How well do first-principles methods describe TiB2 (P6/mmm)?

Volume: calculated: a learned potential, on a structure that the potential relaxed and DFT didn't, by a learned potential, on a structure that it relaxed and DFT didn't 8.45 Å³/atom | expt.: 8.55 Å³/atom (diffraction); 8.59 Å³/atom (diffraction)
Formation energy: calculated: a learned potential, on a structure that the potential relaxed and DFT didn't, by a learned potential, on a structure that it relaxed and DFT didn't -1.05 eV/atom | expt.: -70 kcal/mol, or -1.01 eV/atom (formation enthalpy, 298 K); -298.9 kJ/mol, or -1.033 eV/atom (formation enthalpy, SHS calorimetry)